GGA-PBEsol run on ReO3-type O3W, (001) in-plane biaxial strain of +1% (remark: without LO-TO splitting) finished: top zone-centre optical mode = 559 cm^-1
MACE-MPA-0 (machine-learned potential) run on BaAl2ZrO6 (P4/mmm) finished: elastic modulus C44 = 125.8 GPa, Poisson's ratio (Voigt–Reuss–Hill average) = 0.241, longitudinal wave speed cL in a polycrystal = 7.459 km/s, transverse acoustic velocity vT in polycrystalline form = 4.356 km/s, elastic Debye temperature θD = 649.1 K
HSE run on ReS4V, freestanding sheet finished: electron affinity χ = 4.40 eV
GGA-PBEsol run on CuNaO (No. 139), (001) in-plane biaxial strain of +2% finished: V/N = 15.4 Å^3/atom [expt.: unstrained CuNaO (I4/mmm): volume = 15.27 Å³/atom (diffraction)]
GGA-PBE run on Rh3AgB4 (Pmm2), +1.5% uniaxial strain along [001] finished: c-axis lattice parameter = 6.403 angstrom, ρ = 8.904 g/cm^3, nearest-neighbor distance averaged over all atoms = 2.063 angstrom, shortest Ag–X distance (X in the first shell) = 2.373 angstrom, maximum first-shell Ag–neighbour separation r_max = 2.410 angstrom
r²SCAN run on face-centered cubic Sc finished: B0 = 52 GPa [expt.: Sc (hcp, P63/mmc): bulk modulus = 58.4 GPa (298 K)]
PET-OMat-S (machine-learned potential) run on AlMo2 (No. 225) (remark: without LO-TO splitting) finished: top zone-centre optical mode = 382 cm^-1
PBE+D3(BJ) run on S4SnTi (No. 164), pressure: 3 GPa finished: V/N = 19.1 Å^3/atom
GGA-PBEsol run on EuGa2 (No. 191) finished: enthalpy of formation = -0.60 eV/atom
r²SCAN run on ordered W0.5Mo0.5O3 (No. 74), pressure: 2 GPa finished: V/N = 13.9 Å^3/atom
rev-vdW-DF2 run on HfS3Se5Sn3 (No. 156) finished: theoretical energy gap = 0.45 eV
DFT-LDA run on AlAs4GaY2 (No. 8) finished: theoretical direct band gap = 0.538 eV
r²SCAN run on ordered Cd0.5Hg0.5Br2, freestanding sheet, εyy = +3.2%, other strain components zero, y in-plane and ⊥ shortest lattice vector finished: IP = 7.48 eV
GGA-PBE run on Ge2N4Si (No. 6) finished: ρ = 4.544 g/cm^3, nearest-neighbor distance averaged over all atoms = 1.795 angstrom, length of lattice vector a = 7.957 angstrom, b-axis length = 3.047 angstrom, c-axis lattice parameter = 7.967 angstrom, lattice angle β of the conventional cell = 119.8 deg
r²SCAN+rVV10 run on Mo3SeTe7W (No. 156), (0001) in-plane biaxial strain of -0.75% finished: electron effective mass = 0.55 m_0
MACE-MPA-0 (machine-learned potential) run on AgAl3Li2O6 (No. 12), (001) in-plane biaxial strain of -0.8% finished: E_strained − E_unstrained = 0.941 meV atom⁻¹, average in-plane stress (tensile positive) = -2.029 GPa
LDA (VWN) run on Au3CuSn4 (No. 51) finished: D(E) averaged from about 0.4 eV below to about 0.4 eV above EF = 0.366 states/eV per atom
GFN1-xTB (tight binding) run on Ge2Si (No. 119), (110) in-plane biaxial strain of +1% finished: softest optical mode frequency at q = 0 (negative if unstable) = 69.52 cm^-1
GGA-PBE run on SeZn, (111)-plane biaxial strain: +3%, cell clamped out of plane finished: E_strained − E_unstrained = 16.18 meV atom⁻¹, average in-plane stress (tensile positive) = 3.573 GPa
GGA-PBE run on beta-B2HfO5 finished: direction-averaged hole mass mh (harmonic mean) = 3.784 m_0
GGA-PBE run on ordered EuS0.5Te0.5 (No. 123) finished: enthalpy of formation = -1.82 eV/atom
PBE+D3(BJ) run on HfZrSn2S8 (P3m1), -0.8% biaxial strain in the (0001) plane finished: direction-averaged hole mass mh (harmonic mean) = 0.817 m_0
GGA-PBEsol run on CSiSnTa (No. 25), uniaxial [001] strain of -1.5% (remark: doubtful) finished: ⟨vF⟩ = 2.933 10⁵ m/s
GGA-PBEsol run on HfS2Se2Zr, freestanding sheet finished: electron affinity χ = 5.30 eV
rVV10 run on ordered MoS1.5Se0.5 (No. 25) (remark: doubtful: it includes the strain energy of another functional's geometry) finished: enthalpy of formation = -0.85 eV/atom
r²SCAN run on C2TaZr (No. 123) finished: D(E) averaged from about 0.2 eV below to about 0.2 eV above EF = 0.268 states/eV per atom, ⟨vF⟩ = 8.003 10⁵ m/s
GGA-PBEsol run on KBiO2 (R-3m) finished: electron effective mass = 0.34 m_0
GGA-PBEsol run on CdSe4Y2 (No. 156), pressure: 1.5 GPa finished: theoretical direct band gap = 0.524 eV
GGA-PBE run on DyLiS2 (No. 166) finished: D(E) averaged from about 0.2 eV below to about 0.2 eV above EF = 1.183 states/eV per atom, ⟨vF⟩ = 0.596 10⁵ m/s, DOS spin polarization near EF = -99.89 %, maximum site-projected spin moment = 4.750 Bohr magnetons
GFN1-xTB (tight binding) run on TiSi5C6 (P3m1) finished: V/N = 11.3 Å^3/atom
GGA-PBE run on Hf7O16Sr2 (No. 148), (0001) in-plane biaxial strain of -2.25% finished: V/N = 12.3 Å^3/atom
SevenNet-0 (machine-learned potential) run on rhombohedral K2O3Sn2 (No. 166) finished: enthalpy of formation = -1.49 eV/atom